Calculations on Fe3Te3Tl in P21/m, no. 11 with r2SCAN+rVV10 yield an E_f of -0.12 eV atom⁻¹.
With r2SCAN+rVV10, we obtain for TlYSe2 in R-3m an effective hole mass mh* along the direction of largest mass of 0.44 m_e, a VB1–VB2 splitting at the VBM of 1.12 eV, a smallest vertical gap to the next band up among states near the conduction band edge of 0.00 eV and a minimum splitting between the top two valence bands near the VBM of 1.03 eV.
With LDA, we obtain for IrNb2OsSn2 in R3m, no. 160 an E_f of -0.27 eV atom⁻¹.
With r2SCAN, we obtain for Fe8MgZr3 in P-4m2, no. 115 an E_f of -0.13 eV atom⁻¹.
Calculations on CuLiRh in P3m1, no. 156 with PBE yield a calculated electronic band gap of 0.00 eV.
With DD-RSH-CAM with spin-orbit coupling, we obtain for rock-salt CsH a calculated difference between the lowest direct and fundamental band gaps (E_dir − Eg) in DD-RSH-CAM of 0.00 eV.
Calculations on GeI2 in P63/mmc, no. 194 with r2SCAN+D4 yield a volume per atom of 36.2 Å³ per atom. In the lab, GeI2 (P-6m2) shows a volume of 32.94 Å³/atom (diffraction).
With r2SCAN, we obtain for Ga2GeO6Zn in Pna21, no. 33 a volume per atom of 10.2 Å³ per atom.
Calculations on NiSnTm in Pnma, no. 62 with r2SCAN yield an E_f of -0.71 eV atom⁻¹.
With r2SCAN+rVV10, we obtain for H3LiNa2S3 in Cm, no. 8 an effective hole mass mh* along the direction of largest mass of 3.38 m_e, a VB1–VB2 splitting at the VBM of 0.27 eV, a min[E_CB2(k) − E_CB1(k)] for k near the CBM of 0.60 eV, a minimum splitting between the top two valence bands near the VBM of 0.11 eV, an abs(Ec↑ − Ec↓) of 0.00 eV and a depth of the highest opposite-spin valence state below the valence band maximum of 0.00 eV.
With HSE06, we obtain for Cs2F6S in P-3m1, no. 164 a calculated direct band gap of 5.26 eV.
Calculations on CsP3Si2 in P-4m2, no. 115 with time-dependent LDA yield a main peak position of the TDDFT energy-loss function of 19.3 eV.
Calculations on cubic perovskite H3LiSr with G0W0 with spin-orbit coupling yield a calculated electronic band gap of 3.94 eV.
With r2SCAN, we obtain for AgH2Pd2 in P3m1, no. 156 a volume per atom of 11.0 Å³ per atom.
With r2SCAN, we obtain for GaInMnO4 in R3m, no. 160 a volume per atom of 12.0 Å³ per atom.
Calculations on Bi2Pd2Sr in P4/nmm, no. 129 (wavelength: 633, thickness: 10) with PBE yield a minimum plasma energy over polarizations of 2.51 eV, a reflectance R at λ = 633 nm of 44 %, a negative of the ratio of the real to the imaginary part of the permittivity at 633 nm of 0.35, a L* value of 68, a CIE a* of 3 and a b* color value (+ yellow, − blue) of -4.